compound	symmetry	case	lab value	theory	remark	result
AgCu₂Ga₂	#127	Pt_Cu center, 1 of 12 replaced	-	BEEF-vdW	-	DOS near EF (about ±0.4 eV) 0.227 states/eV per atom
KLi₂Sb (100) surface	#59	thickness t = 14.2 Å	-	DFT (PBEsol)	-	IP 3.83 eV
ordered GaSe₀.₆₂₅S₀.₃₇₅	#156	Ge_Ga center (site 2 of 8), 1 of 24 replaced	-	HSE06+D3(BJ)	doubtful	cell spin magnetic moment 1 Bohr magnetons
AsP₃	#2	-	-	r²SCAN+D3(BJ)	-	bulk modulus B0 34 GPa
Cs2CaCl2IBr	Cmcm	-	-	AM05	-	harmonic average of the effective mass of holes over crystal directions 1.481 m_e
Ti₃IrRh₂	#123	Mg_Ti center (next to 4 Ir, 4 Rh and 4 Ti), 1 of 12 replaced	-	DFT (PBEsol)	-	DOS near EF (about ±0.4 eV) 0.937 states/eV per atom
Cs₄RuO₄	#87	-	-	hybrid DFT (HSE06)	not the ground state	calculated VBM–CBM gap 1.98 eV
YFe₄As₂	#136	Ge_As center, 1 of 8 replaced	-	r²SCAN+rVV10	-	DOS near EF (about ±0.4 eV) 0.483 states/eV per atom; spin polarisation near the Fermi level -48.75 %; largest single-site spin moment (m_max) 2.836 Bohr magnetons
Mg₂Pt₃Al	#65	-	-	SevenNet-0 (machine-learned potential)	-	lowest optical phonon frequency at Γ (imaginary shown as negative) 61.94 cm-1
PtTa₂S₄Se₂	-	free-standing 2D crystal	-	hybrid DFT (HSE06)	-	DOS near EF (about ±0.4 eV) 0.087 states/eV per atom
IrPd₂Sn₄	-	(10-11)-oriented film, approximately 11 Å thick, indexed in the ordered unit cell, with Ga on the outermost Sn sites	-	DFT (LDA)	-	DOS near EF (about ±0.2 eV) 0.384 states/eV per atom
In₅Ga₂P₅As₂	#44	Te_As center (next to 4 In), 1 of 4 replaced	-	DFT (LDA)	doubtful: it includes the strain energy of another functional's geometry	substitutional energy 0.84 eV
MnRhSb (110) surface	#216	thickness t = 6.4 Å	-	SevenNet-0 (machine-learned potential)	-	E_surf 1.30 J m⁻²
Ca₃Ni₂Sn₄ (010) surface	#12	thickness t = 4.6 Å	-	MACE-MPA-0 (machine-learned potential)	-	E_surf 0.70 J m⁻²
La₂ScRh₄P₃	#115	Laᵢ⁰ center, 30-atom simulation cell	-	DFT (r2SCAN)	-	largest atomic shift in the host crystal 1.171 angstrom
Mo₂Zn₉Al₃	#164	Zn_Mo⁰ center, 42-atom simulation cell	-	DFT (r2SCAN)	-	average displacement of first-nearest-neighbor atoms away from the defect site 0.001 angstrom; largest atomic shift in the host crystal 0.082 angstrom
FeIr₂Ni₈	#12	-	-	hybrid DFT (HSE06)	doubtful: it includes the strain energy of another functional's geometry	E_f -0.08 eV atom⁻¹
Ti6N2O	P-31m	(10-10) surface, 17.8 Å film	-	HISS	-	DOS near EF (about ±0.2 eV) 0.332 states/eV per atom
Sr₂Bi₃	#12	Ge_Bi center (9-fold site), 1 of 15 replaced	-	hybrid DFT (HSE06)	doubtful: it includes the strain energy of another functional's geometry	substitutional energy 0.75 eV
Na₂Li₂HfO₄	#12	V_O⁰ center (4-fold site), 27-atom simulation cell	-	evGW0@PBEsol	-	calculated widest DOS gap near the Fermi level EF 2.898 eV; calculated E_LUMO − E_HOMO 1.886 eV
ordered Mg₀.₂₅Cd₀.₅Hg₀.₂₅Te (11-20) surface	#160	thickness t = 11.5 Å	-	DFT (r2SCAN)	-	IP 5.48 eV
CaNi4Si2	P42/mnm	(001) surface, 9.0 Å film	-	MACE-MPA-0 (machine-learned potential)	-	E_surf 1.72 J m⁻²
indium sulfide (In₂S₃)	#44	-	In2S3 (R-3c): volume = 21.83 Å³/atom (diffraction)	hybrid DFT (HSE06)	-	average volume per atom 27.3 Å³/atom
NiAu₂Zn₃	#123	-	-	hybrid DFT (HSE06)	-	DOS near EF (about ±0.4 eV) 0.270 states/eV per atom
TaNbMnB₄	#44	Zr_Ta center, 1 of 5 replaced	-	DFT (PBEsol)	-	DOS near EF (about ±0.4 eV) 0.331 states/eV per atom; spin polarisation near the Fermi level 7.45 %; cell spin magnetic moment 10.65 Bohr magnetons; largest single-site spin moment (m_max) 2.062 Bohr magnetons
Nb₃Mo₂Ru	-	(010)-oriented film, film thickness ~14 Å, {110}-oriented with respect to the parent cubic axes, Co in place of the outermost Ru	-	hybrid DFT (HSE06)	-	calculated VBM–CBM gap 0.00 eV
Hf₆ZnGa₂	#189	-	-	DFT (r2SCAN)	-	unit-cell parameter a 7.711 angstrom; c lattice constant 3.422 angstrom
TiRuRhIn	#216	-	-	r²SCAN+SOC	-	DOS near EF (about ±0.2 eV) 0.137 states/eV per atom
ordered ScFe₂Si₀.₅Ge₀.₅C	#38	-	-	DFT (r2SCAN)	-	vt (polycrystal) 3.762 km s⁻¹; θD^el 543.5 K
BaCu₂P₂ (100) surface	#129	thickness t = 8.5 Å	-	vdW-DF-cx	-	DOS near EF (about ±0.2 eV) 0.440 states/eV per atom
Zr₂Pt₂Ga	#15	-	-	PET-MAD-S 1.6 (machine-learned potential)	-	isotropic shear modulus μ (Hill approximation) 46.68 GPa; Young's modulus (Voigt–Reuss–Hill average) 127.6 GPa; Poisson's ratio (Hill) 0.367; vL (polycrystal) 4.332 km s⁻¹; vt (polycrystal) 1.988 km s⁻¹; θD^el 254.2 K
CaLaPd₂As₂	#164	V_Pd⁰ center, 24-atom cell, μi = μi(pure element)	-	PET-OMAD-S (machine-learned potential)	-	formation energy 1.05 eV